Simulation summary

ZrMoN2 (space group P-6m2) was studied in PET-MAD-S 1.6 (machine-learned potential) (remark: without LO-TO splitting), where its ω_max(Γ) equals 601 cm^-1. Within MACE-MPA-0 (machine-learned potential), rutile-type CaBr2 (space group P42/mnm) is found to have a V/N of 34.7 Å3/atom. Experimentally, CaBr2 (Pnnm) has a volume of 32.74 Å³/atom (diffraction). Within HSE06@PBE, the (100) surface plane of InAl2PAs2 (space group I-4m2) (film 6.1 angstroms in thickness) is found to have an electron affinity (EA) of 4.77 eV. Within DFT-PBE, a neutral missing S atom (VS) in PdSeS (space group Pca2_1) (24 atoms per supercell) (remark: doubtful) is found to have an average DOS within approximately ±0.4 eV of the Fermi level of 0.302 states/eV per atom. Within PBE+D3(BJ), a sheet of BiSb3Te6 (space group Cm) (1 layer) is found to have an average nearest-neighbor distance ⟨d_NN⟩ of 2.861 Å, a thickness t measured between outermost atomic centres of 3.915 Å, an a-axis length of 4.291 Å and a lattice parameter b of 23.87 Å. Within DFT-PBEsol, the (11-20) surface plane of 3R-CuRhO2 (film 7.7 angstroms in thickness) is found to have a surface energy γ of 1.41 J m⁻². Within DFT-HSE06, the (11-20) surface plane of α-germanium telluride (film 8.4 angstroms in thickness) is found to have an electron affinity (EA) of 3.92 eV. As measured, GeTe (R3m) has an electron affinity of 4.2 eV (2e+20 carriers per cm³, from Al-Al2O3-GeTe junction, tunnelling). FeCo2Ni3Pd2 (space group Pm) was studied in DFT-PBEsol, where its net magnetic moment μ equals 1.10 μB per atom. Within DFT-PBEsol, the (10-10) surface plane of mercury selenide (HgSe) (space group P3_221) (film 12.4 angstroms in thickness) is found to have a valence band maximum below the vacuum level of 5.74 eV. In experiments on HgSe (F-43m), the ionisation energy is 5.8 eV (photoelectric threshold). PtPdSi (space group C2/m) was studied in DFT-r2SCAN, where its calculated bandgap energy equals 0.00 eV. A neutral Al vacancy in ScBi2AlO6 (space group R3) (40-atom cell) was studied in DFT-PBEsol, where its mean outward NN displacement Δr around the defect equals 0.243 Å and its maximum atomic displacement in the host lattice equals 0.463 Å. The (001) surface of C54 TiSi2 (space group Fddd) (6.4 Å film) was studied in DFT-PBEsol, where its average DOS within approximately ±0.2 eV of the Fermi level equals 0.909 states/eV per atom. Neutral Zr on the Hf site (ZrHf) in Zr2HfSiO8 (space group Cmmm) (48-atom cell, chemical potentials of the pure elements) was studied in DFT-r2SCAN, where its defect formation energy equals 0.20 eV. Within DFT-PBEsol, the (100) surface plane of Ni2GaSb (space group Pmn2_1) (film 5.5 angstroms in thickness) is found to have an average DOS within approximately ±0.2 eV of the Fermi level of 0.653 states/eV per atom. Hg substituting for Ga (4-fold site) in GaVC2 (space group P3m1) (1 in 8) was studied in PET-MAD-S 1.6 (machine-learned potential), where its ΔE_sub equals 2.89 eV. The (11-20) surface of B2PSb (space group P3m1) (3.5 Å film) was studied in DFT-PBE, where its valence band maximum below the vacuum level equals 5.13 eV.